We ran MACE-MPA-0 (machine-learned potential) on a (001) slab of stishovite (silica) in P4$_2$/mnm (5.4 Å thin film) and found that its surface energy is 0.7 J m⁻². In experiments on SiO2 (amorphous), the mean surface energy is 0.259 J/m² (296 K, surface enthalpy, dried precipitated silica gel, heat of solution calorimetry).
When Hf$_3$Si$_3$N$_8$ in C2 is calculated with GGA-PBEsol, the Hf–neighbour distance averaged over the 4 closest atoms is 2.073 angstrom.
When a (100) slab of InBi (indium bismuthide) in P4/nmm (9.8 Å thin film) is calculated with GGA-PBEsol (remark: doubtful), the DOS within ~0.2 eV of E$_F$ is 0.404 states/eV per atom.
When the CaMnSn(100) surface in P4/nmm (4.4 Å thin film) is calculated with GGA-PBEsol (remark: not the ground state), the net magnetic moment μ is 1.3 μ_B/atom.
When Rb substituting for Ba in Ba2SrSi6 in P-1 (1 in 8) is calculated with r²SCAN, the substitution energy is 1.6 eV.
When Ru2CuAl in Pmn21 is calculated with DFT-LDA, the DOS within ~0.4 eV of E$_F$ is 0.949 states/eV per atom.
When the B1 lutetium nitride(001) surface (11.8 Å thin film) is calculated with GGA-PBE, the average nearest-neighbor distance is 2.301 angstrom, the slab thickness between the outermost nuclei is 9.336 angstrom and the shortest interatomic distance is 2.281 angstrom.
We ran r²SCAN on WMoP3As in Cm and found that its DOS within ~0.4 eV of E$_F$ is 0.330 states/eV per atom.
We ran WC on the rock-salt cadmium oxide(001) surface (20.9 Å thin film) (remark: doubtful: it includes the strain energy of another functional's geometry) and found that its surface energy is 0.6 J m⁻². As measured, CdO (Fm-3m) has a mean surface energy of 0.5 J/m² (rough surface enthalpy from heat of dissolution of powder, heat of solution calorimetry).
We ran rev-vdW-DF2 on a 2D form of Td-tungsten diselenide in Pmn2$_1$ (1-layer slab) and found that its vacuum work function is 5.1 eV. Experiment gives WSe2 (P63/mmc) a work function of 3.95 eV (monolayer, film, UPS).
We ran PET-OMat-S (machine-learned potential) on Ni2ZnO4 in I41/a and found that its mean atomic volume is 10 Å³ per atom.
When the (001) surface of CaBi2 in Cmcm (4.5 Å film) is calculated with r²SCAN, the vacuum work function is 4.0 eV.
We ran GGA-PBEsol on a (010) slab of ZrNi (t ≈ 15 Å, outermost Zr atoms replaced with Hf) and found that its vacuum work function is 3.9 eV.
When a neutral nitrogen vacancy defect (Vac$_{\mathrm{N}}$) (next to 1 Hf and 5 Ti) in HfTi$_2$N$_3$ in I4/mmm (30 atoms/cell) is calculated with GGA-PBEsol, the DOS within ~0.4 eV of E$_F$ is 0.412 states/eV per atom.
When the TaMoN(100) surface in P4/nmm (7.7 Å thin film) is calculated with optB88-vdW (remark: doubtful: it includes the strain energy of another functional's geometry), the surface energy is 3.5 J m⁻².
When a neutral germanium-on-tin antisite (Ge$_{\mathrm{Sn}}$) in SnGeO$_2$ in P4/nmm (relative to the pure elements, supercell of 32 atoms) is calculated with rev-vdW-DF2, the defect formation enthalpy ΔH$_f$ is 0.4 eV.
We ran GGA-PBE on Ga3Al2PSb2As2 in Cm and found that its heat of formation is -0.3 eV per atom.
When the TiNbRu$_4$Al$_2$(10-10) surface in R-3m (3.8 Å thin film) is calculated with GGA-PBE, the surface energy is 2.6 J m⁻².
We ran DFT-LDA on GeC7 in P-43m and found that its mean atomic volume is 7 Å³ per atom.
We ran PBE+D4 on the Al$_2$PAs(11-20) surface in P3m1 (9.8 Å thin film) and found that its electron affinity χ is 3.9 eV.
When germanium substituting for nitrogen (Ge$_{\mathrm{N}}$) (next to 2 Sc and 4 Y) in YSc$_3$InN$_5$ in I4mm (on 1 of 25 sublattice sites) is calculated with GGA-PBEsol, the calculated highest occupied to lowest unoccupied eigenvalue gap is 0.000 eV.
We ran HSE on a 2D form of Hf$_2$TiS$_6$ in C2/m (1-layer slab) and found that its electron affinity χ is 5.2 eV.
When molybdenum substituting for titanium (Mo$_{\mathrm{Ti}}$) in Ti$_2$CN in R-3m (x_Mo = 12.5%) is calculated with GGA-PBEsol, the cell length a is 3.007 angstrom, the c-axis lattice parameter is 14.79 angstrom, the mean distance between the dopant and its 6 nearest neighbours is 2.144 angstrom and the ΔV$_{atom}$/V$_{atom}$ is 0.499 %.
When In substituting for Mo (site 2 of 2) in TiMoN2 in P3m1 (1 in 8) is calculated with MACE-MPA-0 (machine-learned potential), the substitution energy is 3.5 eV.
When mercury substituting for aluminum (Hg$_{\mathrm{Al}}$) in RuAl$_2$ in Fddd (on 1 of 16 sublattice sites) is calculated with GGA-PBE, the substitution energy is 2.7 eV.
We ran GGA-PBE on aluminum substituting for silicon (Al$_{\mathrm{Si}}$) (site 2 of 2) in HfSiC$_2$ in P3m1 (on 1 of 8 sublattice sites) (remark: doubtful) and found that its total spin moment m$_s$ of the cell is 0.472 μ_B and its largest local spin magnetic moment μ$_{spin}$ is 0.055 μ_B.
When mitrofanovite Pt$_3$Te$_4$ in R-3m is calculated with GGA-PBEsol, the DOS within ~0.2 eV of E$_F$ is 0.337 states/eV per atom.
We ran r²SCAN on lead substituting for thallium (Pb$_{\mathrm{Tl}}$) in NaTlIn$_2$C$_2$ in P-6m2 (on 1 of 4 sublattice sites) and found that its DOS within ~0.4 eV of E$_F$ is 0.266 states/eV per atom.
When the fluorite-type strontium chloride(111) surface in Fm-3m (16.0 Å thin film) is calculated with r2SCAN+rVV10+SOC, the electron affinity χ is 1.7 eV.
When a 2D form of HfZrS$_2$TeSe is calculated with GGA-PBE, the average nearest-neighbor distance is 2.636 angstrom, the geometric thickness (center to center of the outermost atoms) is 3.830 angstrom, the cell length a is 7.557 angstrom, the unit-cell parameter b is 13.04 angstrom, the Se–neighbour distance averaged over the 3 closest atoms is 2.696 angstrom and the Te–neighbour distance averaged over the 3 closest atoms is 2.900 angstrom.
We ran GGA-PBEsol on the C54 titanium disilicide(010) surface (6.2 Å thin film) and found that its vacuum work function is 4.7 eV. As measured, TiSi2 (Fddd) has a work function of 3.95 eV.
We ran GGA-PBEsol on a neutral Nb vacancy (site 1 of 2) in Ta2Nb3N5 in P-6m2 (40-atom cell) and found that its DOS within ~0.4 eV of E$_F$ is 0.234 states/eV per atom.